r²SCAN+rVV10 run on CrCu₂Se₄ [P4̄2m], 2D sheet, 2 monolayers finished: calculated bandgap energy = 0.20 eV
HSE06 hybrid DFT run on Ag₂Cu₂O₆Te, film, in (010) orientation,, about 9 Å thick, orientation given in the ordered crystal's axes, with zinc in place of the outermost copper finished: calculated bandgap energy = 1.98 eV
HSE06 hybrid DFT run on PbSe₂Sn [R3m], 2D sheet, 3 monolayers finished: calculated bandgap energy = 0.00 eV
AM05 run on (101)-oriented BaLa₂O₂ surface [I4/mmm], 12.2 Å thick finished: calculated bandgap energy = 0.00 eV
CAM-B3LYP run on OsTe₄W₂ [P1̄] (remark: doubtful: the step to a band edge, which was taken from another method's bands, may not hold here) finished: calculated bandgap energy = 3.11 eV
HISS run on (110)-oriented AgAu₂CuSn₂ surface [Cmme], 10.6 Å thick finished: calculated bandgap energy = 0.00 eV
HISS run on CdZn2Se3 [Cc], (010) surface, 12.3 Å film finished: calculated bandgap energy = 2.81 eV
HSE12s+SOC run on LaNi2Al5 [Immm] finished: calculated bandgap energy = 0.00 eV
HSE06 hybrid DFT run on (010)-oriented ordered CdSe₀.₅Te₀.₅ surface [Cm], 6.7 Å thick finished: calculated bandgap energy = 2.44 eV
HSE06 hybrid DFT run on (112̄0)-oriented ordered Zr₀.₅Ti₀.₅As surface [P6₃mc], 3.7 Å thick finished: calculated bandgap energy = 0.00 eV
DFT (PBEsol) run on PtSn₄ [Ccce] finished: calculated bandgap energy = 0.00 eV [measured: band gap = 0 eV (orthorhombic PtSn4 type, metallic, no gap)]
HSEsol run on Al₃MnNi₂, film, in (110) orientation,, ~8 Å thick, outermost Al replaced by In finished: calculated bandgap energy = 0.00 eV
DFT-LDA run on As₃Ca₂Fe₂PRh₂ [C2] finished: calculated bandgap energy = 0.00 eV
vdW-DF-C09 run on Sc3RuPt2, (10-10) film, about 12 Å thick ({211} on the underlying cubic axes), with Cu for the outermost Pt finished: calculated bandgap energy = 0.00 eV
HSE06 hybrid DFT run on GaIrTiZn [F4̄3m] finished: calculated bandgap energy = 0.69 eV
HSE06 hybrid DFT run on Mo₃Nb₃W₂ [P1̄] finished: calculated bandgap energy = 0.00 eV
PBE0 run on AgAlHg₂S₄ [Ama2] finished: calculated bandgap energy = 1.96 eV
SCAN run on (001)-oriented Li₂O surface [P4₂/mnm], 9.2 Å thick finished: calculated bandgap energy = 3.63 eV [measured: bulk Li2O (Fm-3m): band gap = 8.0 eV]
HSE06 hybrid DFT run on (010)-oriented AlCaPt surface [Pbcm], 7.5 Å thick finished: calculated bandgap energy = 0.00 eV
HSE06 hybrid DFT run on NiPt₃RhW [Cmcm] finished: calculated bandgap energy = 0.00 eV
r2SCAN meta-GGA run on Al₃CuSi₂Zr₃ [P6̄2m] finished: calculated bandgap energy = 0.00 eV
HISS+SOC run on (100)-oriented ordered In₀.₂Ga₀.₈Sb surface [I4̄], 19.6 Å thick finished: calculated bandgap energy = 1.05 eV
HSE06 hybrid DFT run on La2ScTe2S2 [I4/mmm] finished: calculated bandgap energy = 0.00 eV
HSE06 hybrid DFT run on (112̄0)-oriented ordered K₁.₅Na₁.₅Bi surface [P3m1], 5.6 Å thick finished: calculated bandgap energy = 0.65 eV
SG4 run on CdHg2Zn2Se5 [Imm2] finished: calculated bandgap energy = 0.00 eV
HSE06 hybrid DFT run on AlFH₅Lu [I4mm] finished: calculated bandgap energy = 3.93 eV
HSE06 hybrid DFT run on (100)-oriented HfO₆Pb₂Ru surface [I4/m], 8.5 Å thick finished: calculated bandgap energy = 1.65 eV
AM05 run on VNbO4 [C2/m], (001) surface, 6.2 Å film finished: calculated bandgap energy = 0.00 eV
HSE12 run on BaCuSn₃ [I4mm] finished: calculated bandgap energy = 0.00 eV
DFT (PBEsol) run on AsMg₂PSr [Cmmm] finished: calculated bandgap energy = 0.31 eV
HSE06 hybrid DFT run on (100)-oriented Ga₂TiZr₂ surface [P4/mbm], 10.5 Å thick finished: calculated bandgap energy = 0.00 eV
r²SCAN+SOC run on SeSr₃Te₂ [P3̄m1] finished: calculated bandgap energy = 1.91 eV